Ti2YKO6 (Amm2, #38) by PBE -> hole effective mass mh* harmonically averaged over directions 1.401 m₀
Na2BaS2 (P-3m1, #164), on the lattice of BaAg2S2 by PBE+D3(BJ) (remark: doubtful: the cell isn't fully relaxed) -> electron effective mass 0.61 m₀
cuprite dicopper oxide by HSEsol -> computed band gap 2.02 eV [experiment: band gap = 2.17 eV (cuprite)]
GST-124, two-dimensional crystal, +1% biaxial strain in its plane by PBE (remark: doubtful) -> electron affinity χ 4.40 eV
AgInFe2Te4 (I-42m), -1.5% biaxial strain in the (001) plane by PBEsol -> atomic volume 28.6 Å³/atom
Tl3AsS3 (R3m, #160), +2.25% shear strain between [0001] and [11-20] by B3LYP -> computed direct band gap 1.860 eV
marcasite-type nickel diarsenide by PET-OMat-S (machine-learned potential) -> atomic volume 16.6 Å³/atom [experiment: volume = 16.29 Å³/atom (diffraction)]
SnSe, sheet by PBE -> computed direct band gap 0.980 eV
Al2CuPtRu2 (P-4m2, #115), on the lattice of Co2PtCuAl2 by SCAN -> average DOS within approximately ±0.2 eV of the Fermi level 1.050 states/eV per atom
W2V2Ge3Si5 (Pm) by optB88-vdW -> atomic volume 14.3 Å³/atom
titania-II (Pbcn, #60), -3% biaxial strain in the (010) plane by GFN1-xTB (tight binding) (remark: doubtful) -> electron effective mass 3.83 m₀ [experiment: unstrained TiO2 (anatase, I41/amd): electron mass = 1 m_e (single crystal)]
Ti2CaBaO6 (P4/mmm, #123), on the lattice of BaSrTi2O6 by LAK -> computed band gap 2.31 eV
Pt3AlAgO8 (R3m, #160), +1% biaxial strain in the (0001) plane by PBE -> electron effective mass 1.09 m₀
TaTi (Cmmm, #65), -1.5% uniaxial strain along [100] by EAM (force field) -> total energy per atom referenced to zero strain 0.819 meV/atom, uniaxial stress σ (positive in tension) -0.958 GPa
InGaSSe (R3m), +3% uniaxial strain along [11-20] by r²SCAN+D3(BJ) -> electron effective mass 0.14 m₀
lead(II) tungstate (I4_1/amd, #141) by PET-MAD-S 1.6 (machine-learned potential) -> atomic volume 17.3 Å³/atom [experiment: PbWO4 (I41/a): volume = 15.28 Å³/atom (diffraction)]
sulvanite copper niobium selenide (P-43m, #215) by PBEsol -> computed band gap 1.33 eV [experiment: band gap = 2.14 eV (powder, optical absorption)]
Sn3PbO4, sheet by PBEsol (remark: without LO-TO splitting) -> highest Γ-point phonon frequency 520 cm⁻¹
K2NiF4-type dicalcium germanate (I4/mmm, #139) by MACE-MPA-0 (machine-learned potential) -> E − E(P21/c) 108.4 meV/atom
HgZnC2O6 (R-3) by PBE -> atomic volume 11.3 Å³/atom
Cu3Co (Pmm2, #25) by PBEsol (remark: without LO-TO splitting) -> highest Γ-point phonon frequency 275 cm⁻¹
Cu2InGaO4 (P-3m1) by MACE-MPA-0+D3(BJ) (machine-learned potential) -> Voigt–Reuss–Hill shear modulus 42.45 GPa, Young's modulus E in the Hill approximation 115.1 GPa, elastic stiffness constant C11 176.7 GPa, elastic stiffness constant C12 82.00 GPa, elastic stiffness constant C13 94.38 GPa, elastic stiffness constant C33 360.4 GPa
ordered Pd2Ge0.5Si0.5 (Pmmn, #59), at 6 GPa by r²SCAN -> maximum distance from Pd to its first-shell neighbors 2.866 angstrom, relative volume variation -3.252 %
ordered SnS1.5Se0.5 (P3m1, #156), +2.25% shear strain between [11-20] and [1-100] by HSE06@PBE -> computed band gap 1.08 eV